DFT results

formula & symmetry & case & method & remark & result & expt. \\
\hline
ordered Li$_{0.8}$Na$_{0.2}$F & I4/mmm, No. 139 & cadmium dopant on a lithium site (site 1 of 2), 1 in 20 & DFT (PBEsol) & - & net spin moment of the cell 1 μB; largest spin moment on one atom 0.135 μB & - \\
(010) Ge1 N4 Si2 surface & P2$_{1}$/m, No. 11 & 4.4 Å film & HSE06@PBE & - & computed band gap 1.91 eV & - \\
Bi2 Ge1 Te4 & - & cadmium dopant on a bismuth site in a sheet, under +1% of biaxial strain in its plane, 1 in 8 & HSE06 hybrid DFT & doubtful & net spin moment of the cell 0.498 μB; largest spin moment on one atom 0.043 μB & - \\
(100) Ge1 Sc2 Se2 Te2 surface & Imm2, No. 44 & 8.4 Å film & revTPSS & - & electron affinity 4.04 eV & - \\
(11$\bar{2}$0) Al1 As1 Ga1 N1 surface & P3m1, No. 156 & 7.0 Å film & DFT (PBEsol) & - & electron affinity 3.99 eV & - \\
CuPt-ordered In2AsSb & R3m & (11-20) surface, 6.7 Å film & DFT (PBEsol) & - & electron affinity 4.54 eV & - \\
GaAl3 & Cmmm & - & DFT (PBE) & - & computed band gap 0.00 eV & - \\
tetragonal ZrOS & P4/nmm, No. 129 & - & r2SCAN meta-GGA & - & computed band gap 1.19 eV & - \\
Al3 As1 P2 & Pmn2$_{1}$, No. 31 & - & RPBE & - & hole mass (harmonic mean over directions) 0.409 m_e & - \\
(001) cubic NiP$_{2}$ surface & Pa$\bar{3}$, No. 205 & 13.5 Å film & r2SCAN meta-GGA & - & ionization potential 5.01 eV & - \\
Cu2 Rh1 Zr3 & Cmmm, No. 65 & - & PET-OMAD-S (machine-learned potential) & - & formation energy -0.34 eV per atom & - \\
O3 W1 & Pm$\bar{3}$m, No. 221 & neutral tungsten vacancy defect, 32-atom cell, W-rich & DFT (PBEsol) & doubtful & formation energy 18.58 eV & - \\
(001) C54 TiSi$_{2}$ surface & Fddd, No. 70 & 10.7 Å film & DFT (PBE) & - & surface energy 1.90 J/m² & - \\
(100) MnP-type RhGe surface & - & 5.7 Å film & DFT (PBE) & - & work function 4.76 eV & - \\
BiSc3Se2Te4 & - & sheet & DFT (PBE) & - & formation energy -1.07 eV per atom & - \\
(010) Bi1 Sb1 Te4 surface & C2/m, No. 12 & 4.6 Å film & DFT (PBEsol) & - & surface energy 0.30 J/m² & - \\
Mn1 Si2 V1 & P2$_{1}$, No. 4 & - & PET-OMat-S (machine-learned potential) & - & volume 12.4 Å³ per atom & - \\
Al2 Rh1 Ru1 & P4/mmm, No. 123 & neutral rhodium vacancy defect, 32-atom cell, from the pure elements & r2SCAN meta-GGA & doubtful: it includes the strain energy of another functional's geometry & formation energy 2.70 eV & - \\
Cr2Cl3Br3 & - & sheet & RPBE+U & doubtful & ionization potential 6.79 eV & - \\
rock-salt RbH & - & - & HSE06@PBE & - & computed smallest direct gap 3.860 eV & band gap 4.91 eV (powder, optical transmission) \\
(110) zinc-blende GaP surface & F$\bar{4}$3m, No. 216 & 5.8 Å film & PBE0@PBE & - & ionization potential 6.19 eV & ionisation energy 6.01 eV ((110) face) \\
Hf4 Ir1 Si8 Ti3 & Pm, No. 6 & neutral silicon vacancy defect (site 6 of 8), 32-atom cell, from the pure elements & r2SCAN meta-GGA & - & formation energy 1.36 eV & - \\
ordered In$_{0.4}$Sc$_{0.6}$N & Immm, No. 71 & - & DFT (PBEsol) & - & volume 11.8 Å³ per atom & - \\
Zn2SSe & P3m1 & (11-20) surface, 3.9 Å film & SevenNet-l3i5 (machine-learned potential) & - & surface energy 0.27 J/m² & - \\
Ti3Ta3C4Si2 & P3m1 & V substituting for Ta (site 3 of 3), 1 in 12 & DFT (PBE) & - & lattice constant a 3.116 Å; lattice constant c 17.79 Å; mean distance from the doped site to its 6 nearest neighbours 2.188 Å; change in volume per atom -0.758 % & - \\
(100) Cu2 I1 N1 surface & C2, No. 5 & 7.0 Å film & PBE+D4 & - & computed band gap 0.00 eV & - \\
(11$\bar{2}$0) Au1 Cu1 Sn2 surface & P$\bar{3}$m1, No. 164 & 8.6 Å film & PET-OMat-S (machine-learned potential) & - & surface energy 0.69 J/m² & - \\
Mg2Pb & P-3m1 & (10-10) surface, 8.8 Å film & DFT (PBEsol) & - & work function 3.77 eV & - \\
Mg1 S3 Zn2 & R3m, No. 160 & indium dopant on a zinc site (site 3 of 4), 1 in 16 & r2SCAN meta-GGA & - & substitution energy 1.93 eV & - \\
(010) Co1 Ge1 Ni1 Si1 surface & Pmc2$_{1}$, No. 26 & 5.8 Å film & DFT (PBE) & - & work function 4.30 eV & - \\
Pt2CoNiCu4Al8 & Fmm2 & - & DFT (PBE) & - & density 7.585 g/cm³; mean distance to the nearest neighbour 2.552 Å; lattice constant a 6.426 Å; lattice constant b 8.171 Å; lattice constant c 16.31 Å; mean distance from Ni to its 14 nearest neighbours 2.752 Å & - \\
LaScBiAlO6 & R3 & - & DFT (PBE) & doubtful: the cell and its end members may not have kept one structure & energy of mixing from Sc2BiAlO6 and La2BiAlO6 in the R3 structure 43.72 meV/atom & - \\